Compound, Symmetry, System, Method, Volume [Å3/atom], measured
intermetallic CaCo2Ga2, I4/mmm, -, DFT-HSE06, 16.6, -
chalcopyrite ZnGeAs2, -, at p = 1 GPa, vdW-DF-C09, 22.9, ZnGeAs2 (I-42d) at ambient pressure: volume 22.40 Å³/atom (diffraction)